Simulation summary

Nd2Pt2O7 (Fd-3m) / HSE06 (remark: 4f levels left out) / computed least direct gap 3.14 eV / computed band gap with spin-orbit coupling 2.60 eV
SnS2 (P-3c1) / HSE06 / computed least direct gap 2.40 eV; vs observed: SnS2 (P-3m1): smallest direct gap 2.88 eV (optical measurement)
ordered In0.5Ga0.5As (I-42d) / HSE06 / computed least direct gap 0.85 eV / computed band gap with spin-orbit coupling 0.73 eV; vs observed: In0.5Ga0.5As (alloy, F-43m): band gap 0.72 eV (polycrystal, 300 K, direct, n = 5e16 to 2.5e18 cm-3, photoconductivity)
RbSr4GdAg6(AsO4)6 (P-1) / HSE06 / computed least direct gap 3.26 eV
Nb2TaRbO8 (Cmcm) / HSE06 / computed least direct gap 4.36 eV
Cd2SF2 (Cc) / r2SCAN+D4 / computed least direct gap 1.45 eV
InScO3 (R-3) / HSE06 / computed least direct gap 5.13 eV / density 5.68 g/cm³ / energy above competing phases 39 meV/atom
YAGG (Al2Ga3Y3O12) / HSE06 / computed least direct gap 5.74 eV / computed band gap with spin-orbit coupling 5.72 eV